Experiment gives unstrained NaMnO2 (C2/m) an ordered moment of 2.92 μB (for Mn, neutron powder diffraction). With hybrid DFT (HSE06), we obtain for NaMnO2 (space group C2/m) (constrained to the NaNiO2 lattice) (remark: doubtful: differences from other cells or methods may come from unequal k-meshes, smearings or other settings) a max. atomic spin moment ms of 3.322 μ_B.
With DFT (PBE), we obtain for MgMnSe2 (space group Cm) (biaxially strained by +1% in the (001) plane) a max. atomic spin moment ms of 4.351 μ_B, a strain energy of 0.941 meV atom⁻¹ and a mean in-plane stress σ∥ (positive = tensile) of 0.587 GPa.
Calculations on CsK2CrF6 (space group Fm-3m) with PBE+U yield a max. atomic spin moment ms of 2.920 μ_B.
Experiment gives unstrained VMoO5 (P4/n) an ordered moment of 0.41 μB (for V, 2 K, neutron powder diffraction). Calculations on VMoO5 (space group P4/n) (biaxially strained by +1.2% in the (001) plane) with DFT (r2SCAN) yield a max. atomic spin moment ms of 0.938 μ_B.